First-principles data

DFT-PBEsol predicts that Lu2AgCuS4 (Pm, monoclinic) has a volume per atom of 20.0 Å^3/atom. DFT-PBEsol gives TaVCN (Cm, monoclinic) a volume per atom of 9.9 Å^3/atom. GFN1-xTB (tight binding) predicts that AlGa3As3P (R3m) has a volume per atom of 23.0 Å^3/atom. MACE-MPA-0 (machine-learned potential) predicts that Pt3PdBi7Sb (R3) has a volume per atom of 26.2 Å^3/atom. MACE-MPA-0 (machine-learned potential) gives orthorhombic-I hafnia a volume per atom of 11.7 Å^3/atom. Experiment gives HfO2 (Pbca) a volume of 11.04 Å³/atom (diffraction). PET-OMat-S (machine-learned potential) gives HfMn3Fe3Ge6 (P2) a volume per atom of 14.0 Å^3/atom. SevenNet-0 (machine-learned potential) predicts that lithium hydride (LiH) (Fm-3m, cubic) has a volume per atom of 8.0 Å^3/atom. In experiments on LiH (Fm-3m), the volume is 8.45 Å³/atom (diffraction). DFT-PBEsol predicts that PZT 50/50 (Pb2ZrTiO6) (Amm2, orthorhombic) has a volume per atom of 13.5 Å^3/atom.